When trigonal Ga3Al3As5N in P31m is calculated with PET-OMAD-S (machine-learned potential), the transverse elastic wave velocity in the polycrystal is 2.987 km s⁻¹ and the Debye characteristic temperature from elastic data is 364.1 K.
When a sheet of GeSb2Se4 in R3m (2 layers) is calculated with r²SCAN (remark: doubtful), the work function Φ is 4.53 eV.
When a (001) thin film of Sr2FeO4 (thickness ≈ 12 Å, indices referred to the ordered cell) is calculated with GGA-PBE, the work function Φ is 2.48 eV.
When a (110)-oriented surface of cubic Na3Bi (t_film = 8.1 Å) is calculated with PET-OMAD-S (machine-learned potential), the surface energy γ is 0.37 J/m^2.
When a (010)-oriented surface of orthorhombic InGaAlP3 in Imm2 (t_film = 5.9 Å) is calculated with HSE06@PBE, the electron affinity is 4.73 eV.
We ran GGA-PBE on a (010)-oriented surface of monoclinic MgSn2O3 in P21/m (t_film = 6.0 Å) and found that its mean distance to the closest neighbouring atom is 2.065 angstrom, its film thickness t from the outermost nuclear positions is 4.273 angstrom and its shortest interatomic distance is 1.960 angstrom.
Measurements on TiSi2 (Fddd) find a work function of 3.95 eV. We ran r²SCAN on the (001) surface of C54 TiSi2 in Fddd (10.6 Å film) and found that its work function Φ is 3.71 eV.
We ran GGA-PBE on orthorhombic ordered In0.5Ga0.5Te0.25Se0.75 in Fmm2 and found that its calculated bandgap energy is 0.00 eV.
We ran LDA on Zn substituting for Ga in rhombohedral GaS in R-3m (1/14 substitution) (remark: doubtful: it includes the strain energy of another functional's geometry) and found that its energy of substitution is 0.70 eV.
We ran GGA-PBEsol on a neutral In-on-Sb antisite (next to 4 In) in In2GaSb3 in P3m1 (24-atom cell) and found that its N(E) within ~0.4 eV of EF is 0.201 states/eV per atom.
We ran LDA on Nb substituting for Ta in hexagonal TaWS4 in P-6m2 (1/4 substitution) and found that its N(E) within ~0.4 eV of EF is 0.337 states/eV per atom.
When monoclinic In2AlPAs2 in Cm is calculated with GGA-PBEsol, the cell length a is 7.180 angstrom, the length of lattice vector b is 12.48 angstrom and the lattice parameter c is 4.143 angstrom.
When CdHgTe2 in P-4m2 is calculated with PBE+D3 (remark: doubtful), the arithmetic mean of the Voigt and Reuss shear moduli is 9.14 GPa, the Young's modulus (Voigt–Reuss–Hill average) is 25.45 GPa, the Poisson's ratio (Hill) is 0.392, the vL (polycrystal) is 2.780 km s⁻¹, the transverse elastic wave velocity in the polycrystal is 1.173 km s⁻¹ and the Debye characteristic temperature from elastic data is 120.2 K.
When the (11-20) surface of ZrNbBSi in R3m (5.1 Å film) is calculated with WC, the work function Φ is 3.73 eV.
When a (001) thin film of AlTaO4 (thickness ~10 Å, Te replacing the outermost O atoms) is calculated with HSEsol, the calculated bandgap energy is 0.58 eV.
We ran PBEsol+D3 on monoclinic ordered Sn0.5Si0.5O2 in C2 (remark: doubtful: it relaxed to a cell whose proportions differ from the given one's by over 8%) and found that its calculated bandgap energy is 2.03 eV.
When a (11-20)-oriented surface of hexagonal AgAuIn2O4 in P-6m2 (t_film = 4.9 Å) is calculated with GGA-PBEsol, the electron affinity is 4.63 eV.
When Cd substituting for In in MgIn2TiN4 in P-6m2 (1 in 8) is calculated with GGA-PBEsol, the cell length a is 3.524 angstrom, the lattice parameter c is 9.843 angstrom, the average distance from the impurity site to the 4 nearest atoms is 2.217 angstrom and the ΔV/V (per-atom volumes) is 0.390 %.
We ran GGA-PBE on the (110) surface of B2 CoGa in Pm-3m (8.2 Å film) and found that its work function Φ is 4.83 eV.
Experimentally, bulk AlP (F-43m) has a band gap of 2.5 eV. When the (110) surface of zinc-blende AlP in F-43m (11.6 Å film) is calculated with GGA-PBEsol, the calculated bandgap energy is 1.16 eV.
When a 2D form of rhombohedral SnPS3 in R-3 (number of layers: 1) is calculated with PBE0@PBE, the electron affinity is 3.51 eV.
We ran r²SCAN on tetragonal ordered Sc0.5Al0.5N in P4/mmm and found that its ω_max(Γ) of the simulation cell is 654.2 cm-1 and its ΔE_mix vs. Fm-3m ScN and Fm-3m AlN is 221.8 meV/atom.
We ran GGA-PBEsol on Bi substituting for Ge in hexagonal ordered Ge1.5Si1.5N4 in P-6 (1/6 substitution) and found that its cell length a is 7.936 angstrom, its lattice parameter c is 3.040 angstrom, its average distance from the impurity site to the 4 nearest atoms is 2.135 angstrom and its ΔV/V (per-atom volumes) is 4.110 %.
In the lab, Y2O3 (Ia-3) shows a formation enthalpy of -1906.7 kJ/mol. We ran GGA-PBEsol on orthorhombic Y2O3 in Pbcn and found that its formation energy is -3.59 eV per atom.
We ran RPBE+D3 on CdZnTe2 in P3m1 and found that its calculated widest band gap in the vicinity of the Fermi level is 0.729 eV and its calculated electronic gap between occupied and empty levels is 0.729 eV.
We ran GGA-PBEsol on the (001) surface of PtPb4 in Ccce (10.0 Å film) and found that its mean distance to the closest neighbouring atom is 2.770 angstrom, its film thickness t from the outermost nuclear positions is 8.882 angstrom and its shortest interatomic distance is 2.709 angstrom.
When the neutral Al vacancy (next to 1 As and 3 Sb) in trigonal ordered AlAs0.5Sb0.5 in P3m1 (36 atoms per supercell, pure elements as reference) is calculated with MACE-MPA-0 (machine-learned potential), the E_form is 1.82 eV.
We ran SCAN on the neutral Pb vacancy in A15 Nb3Pb (32-atom host supercell) and found that its N(E) within ~0.4 eV of EF is 1.106 states/eV per atom.
We ran PET-OMat-S (machine-learned potential) on Si substituting for Ge in rhombohedral ordered ZnSn0.5Ge0.5O3 in R3 (1/4 substitution) and found that its energy of substitution is -2.46 eV.
When a neutral Ac vacancy in AcH2 in Fm-3m (48-atom cell) is calculated with r2SCAN+D3(BJ), the N(E) within ~0.4 eV of EF is 0.264 states/eV per atom.
When the (111) surface of Cs2SnI6 in Fm-3m (20.0 Å film) is calculated with GGA-PBEsol, the electron affinity is 5.46 eV.
When a (11-20)-oriented surface of trigonal GeSiCSn in P3m1 (t_film = 7.4 Å) is calculated with PET-OMAD-S (machine-learned potential), the surface energy γ is 1.00 J/m^2.